Simulation summary

Formula  Symmetry  Case  measured  Theory  Result
PdTe2  Pa-3  at 4 GPa  PdTe2 (CdI2 type, P-3m1) at ambient pressure: density 8.29 g/cm³ (polycrystal)  r2SCAN  lattice constant a 6.568 Å; density 8.478 g/cm³; mean distance to the nearest neighbour 2.715 Å; mean distance from the Te site to its 4 nearest neighbours 2.771 Å
triclinic C4H10Br2CuN10  P-1  -  a = 5.222, b = 6.508, c = 9.117 Å (295 K, X-ray powder diffraction, on the paper's own axes)  r²SCAN+D3(BJ)  lattice constant a 5.169 Å; lattice constant b 6.413 Å; lattice constant c 9.028 Å; density 2.436 g/cm³; mean distance to the nearest neighbour 1.291 Å